monoclinic HfO2, external pressure of 2.5 GPa | PET-MAD-S 1.6 (machine-learned potential) | average volume per atom: 11.4 Å^3/atom; vs observed: HfO2 (P21/c) at ambient pressure: volume = 11.53 Å³/atom (diffraction)
PdSnZr [F-43m], (111) in-plane biaxial strain of +0.75% | MACE-MPA-0 (machine-learned potential) | average volume per atom: 22.0 Å^3/atom; vs observed: unstrained PdSnZr (F-43m): volume = 21.05 Å³/atom (diffraction)
GeO8Si3 [Cmmm] | PET-OMat-S (machine-learned potential) | average volume per atom: 8.5 Å^3/atom
LiNbOS [Pmm2] | DFT (PBE) | average volume per atom: 15.4 Å^3/atom
C5Si [P3m1] | GFN1-xTB (tight binding) | average volume per atom: 7.3 Å^3/atom
FeCoNi2 [F-43m] | DFT (PBEsol) | average volume per atom: 10.8 Å^3/atom
B2PN [P-4m2] | r2SCAN meta-GGA | average volume per atom: 8.7 Å^3/atom
AgNi [P4/mmm], -2.4% axial strain in the [001] direction | CHGNet 0.3.0 (machine-learned potential) | average volume per atom: 14.4 Å^3/atom